First-principles data

Compound; Space group; System; experimental value; Method; Result
cadmium monoxide; P42/mnm, #136; -; CdO (Fm-3m): formation enthalpy = -254.6 kJ/mol (298 K); DFT (r2SCAN); E_f -1.15 eV per atom
LiRh2Sn; F-43m; -; -; DFT (r2SCAN); E_f -0.29 eV per atom
triiron silicide; Pm-3m, #221; -; Fe3Si (Fm-3m): volume = 11.24 Å³/atom (diffraction); DFT (PBE); average volume per atom 11.4 Å^3/atom
Cs2TeS3; P21/c; -; -; r2SCAN+rVV10; "volumetric mass density 3.72 g/cm³; energy above the convex hull of competing phases 26 meV per atom; cohesive energy (E_coh) 3.11 eV per atom"
Mg5TaO3N3; C2/m; -; -; hybrid DFT (HSE06); "computed direct band gap 3.41 eV; computed Eg^SOC 2.76 eV"
BaAl3Si; I4mm, #107; -; -; DFT (r2SCAN); E_f -0.28 eV per atom
BaCuP; P63/mmc, #194; -; -; r2SCAN+rVV10; magnetic moment per atom 0.00 Bohr magnetons per atom
CaYAu2; Fm-3m, #225; wavelength: 633, thickness: 10; -; PBE, for the best-conducting or the mean polarisation; lowest plasmon energy ħω_p (highest-conductivity or averaged polarization) 10.41 eV
Ca3CdN; Pm-3m; -; -; DFT (r2SCAN); E_f -0.69 eV per atom
CaSn(BO3)2; R-3; -; -; DD-r2SCANH with spin-orbit coupling; bandgap difference (lowest direct − fundamental, DD-r2SCANH) 0.37 eV
Cs2SrP6; P6/m; -; -; r2SCAN+rVV10 with independent particles and HSE06's gap, at long wavelengths; "long-wavelength birefringence in the independent-particle approximation 0.587; static refractive index in the independent-particle approximation 2.59"
3R-MoS2; R3m; -; MoS2 (2H, P63/mmc): electronic permittivity = 6.25 (single crystal, along c, 298 K, infrared reflectance); HSE06+D3; "high-frequency dielectric constant 12.07; frequency of the softest optical mode at the Brillouin-zone center 308 cm^-1; max. Gamma-point phonon frequency (incl. LO/TO splitting) 502 cm^-1"
ZnTi(BO3)2; R-3; -; -; r2SCAN, of the electrons alone; "Δn 0.147; index of refraction (n) 2.107"
CsLuF4; Cmcm; -; -; r2SCAN+rVV10; E_f -3.94 eV per atom
NaIr2As2; I4/mmm; -; -; r2SCAN+rVV10; "volumetric mass density 9.54 g/cm³; cohesive energy (E_coh) 4.88 eV per atom; density of states at the Fermi level 0.259 per eV per atom"
Ni3ZnC; Pm-3m; -; -; DFT (r2SCAN); average volume per atom 10.4 Å^3/atom
BiCdO2I; Cmc21, #36; -; -; DFT (r2SCAN); high-frequency dielectric constant 5.03
LiAlGeSe4; I-4; -; -; hybrid DFT (HSE06); computed band gap 1.96 eV
CaAg2Ge2; I4/mmm; -; -; DFT (r2SCAN); "frequency of the highest optical mode at q = 0 neglecting LO–TO splitting 261 cm^-1; min. optical phonon freq. 67 cm^-1; ν(Ca) for oscillation in unison with its own images 137 cm^-1"
potassium bismuth disulfide; C2/c, #15; -; -; r2SCAN+rVV10; "electron DOS mass 1.12 m_e; effective electron mass mn* in the direction of lowest mass 0.26 m_e; largest principal value of the conduction-band effective mass tensor 2.79 m_e; vertical energy gap from the conduction band edge to the next band up 0.02 eV; density of states effective mass of holes mdh 1.43 m_e; hole effective mass in the lightest direction 0.87 m_e"
BaCaSn; P4/nmm, #129; -; -; r2SCAN+rVV10; "volumetric mass density 4.28 g/cm³; cohesive energy (E_coh) 3.46 eV per atom"
YbAlSi; I41md, #109; -; -; phonons alone in r2SCAN, at 300 K; mean free path of conduction electrons at room temperature with the r2SCAN meta-GGA 7.3 nm
1T-niobium(IV) telluride; P-3m1, #164; -; -; r2SCAN+rVV10; E_f -0.51 eV per atom
Na3Cu3OTe2; P31m, #157; -; -; r2SCAN, of the electrons alone, at long wavelengths; "index of refraction (n) 2.749; Δn 0.918"